Within LAK, Al1 O4 Ta1 (space group Cmmm) is found to have a calculated direct gap Eg,dir of 2.539 eV.
Within PBE, Bi1 O4 Ta1 (space group Cmc2_1) (+1.5% uniaxial strain along [100], other dimensions held) is found to have a calculated direct gap Eg,dir of 2.947 eV. As measured, unstrained Bi1 O4 Ta1 (P-1) has a band gap of 2.77 eV (powder, UV-visible diffuse reflectance).
Within HSE06, Ga2AlPAs2 (space group P3m1) is found to have a calculated direct gap Eg,dir of 1.869 eV.
wurtzite Si0.5Ge0.5 (space group P6_3mc) was studied in PBEsol, where its calculated direct gap Eg,dir equals 0.407 eV.